First-principles data

Formula & Symmetry & System & Theory & Remark & Volume per atom [Å³/atom] & lab value \\
\hline
ScBiO$_{4}$ & C2/c, #15 & - & HSE06 & - & 11.9 & - \\
NiAs-type ScTe & - & - & r2SCAN & - & 25.7 & - \\
Pb$_{3}$Ge$_{3}$Si$_{2}$ & Pmm2, #25 & - & PBEsol & - & 28.3 & - \\
CaCdH$_{2}$O$_{2}$F$_{2}$ & Pm, #6 & - & SevenNet-0 (machine-learned potential) & - & 12.4 & - \\
MoTi3C4 & I4/mmm & - & mBEEF & - & 10.0 & - \\
PtCu$_{2}$ & P$\bar{6}$2m, #189 & - & PBEsol & - & 13.1 & - \\
Pb$_{3}$Zn$_{2}$Te$_{5}$ & R3m, #160 & - & rVV10 & - & 34.3 & - \\
Mg$_{5}$SSe$_{4}$ & I4/mmm, #139 & - & MACE-MPA-0 (machine-learned potential) & - & 20.2 & - \\
MgPd5P & P4/mmm & - & MS-B86bl & - & 15.0 & - \\
La$_{2}$ScInN & P4/mmm, #123 & - & r2SCAN & - & 24.3 & - \\
Zn6SeTe5 & P3m1 & - & Stillinger-Weber (force field) & - & 27.4 & - \\
shcherbinaite (V$_{2}$O$_{5}$) & - & +1.5% [010] uniaxial strain & MACE-MPA-0 (machine-learned potential) & doubtful: it relaxed to a cell whose proportions differ from the given one's by over 8% & 14.3 & unstrained V2O5 (Pmmn): volume 12.65 Å³/atom (diffraction) \\
IrPdSi2 & Pmc21 & - & HSE06 & - & 14.4 & - \\
PdIn & Pm-3m & - & LAK & - & 18.8 & - \\
NaSrAs & F$\bar{4}$3m, #216 & - & PBEsol & - & 30.4 & NaSrAs (P-62m): volume 27.04 Å³/atom (diffraction) \\
Ba2Mg2CuAg & Imma & - & PET-MAD-S 1.6 (machine-learned potential) & - & 30.3 & - \\
half-Heusler YPdSb & - & - & PBEsol & - & 23.0 & - \\
AlBP$_{2}$ & R3m, #160 & pressurized to 1.5 GPa & r2SCAN & - & 15.8 & - \\
Sn3CdSSe3 & R3m & - & mBEEF & - & 27.1 & - \\
beta-Ga2O3 & C2/m & - & LDA & - & 10.2 & volume 10.44 Å³/atom (273 K, diffraction) \\
beta-MoGe$_{2}$ & I4/mmm, #139 & - & MS-PBEl & - & 15.0 & MoGe2 (Pnma): volume 15.65 Å³/atom (diffraction) \\
H4SnNCl3 & R3 & at 4.5 GPa & rVV10 & - & 16.8 & - \\
KSr$_{2}$AsO & P4/mmm, #123 & - & r2SCAN & - & 25.2 & - \\
AgZr & P$\bar{3}$m1, #164 & - & LAK & doubtful: it relaxed to a cell whose proportions differ from the given one's by over 8% & 22.6 & AgZr (P4/nmm): volume 19.85 Å³/atom (diffraction) \\
Sc$_{5}$Al$_{2}$N$_{7}$ & R$\bar{3}$m, #166 & - & PBEsol & - & 10.3 & - \\
RuPd$_{5}$ & P$\bar{6}$2m, #189 & +3% [11$\bar{2}$0] uniaxial strain & HSE06 & - & 14.7 & - \\
LiRuPdIn & F-43m & - & PBEsol & - & 14.9 & - \\
MgZn3S2Te2 & R3m & - & r2SCAN & - & 24.9 & - \\
Mo$_{2}$Si & I4/mcm, #140 & - & r²SCAN-L & - & 14.5 & - \\
TiN & P63/mmc & - & PBEsol & - & 10.9 & TiN (Fm-3m): volume 9.49 Å³/atom (diffraction) \\
LaIrAl & P$\bar{6}$2m, #189 & - & r2SCAN & - & 21.0 & - \\
Zn4OTe3 & P-43m & - & HSE06 & - & 23.7 & - \\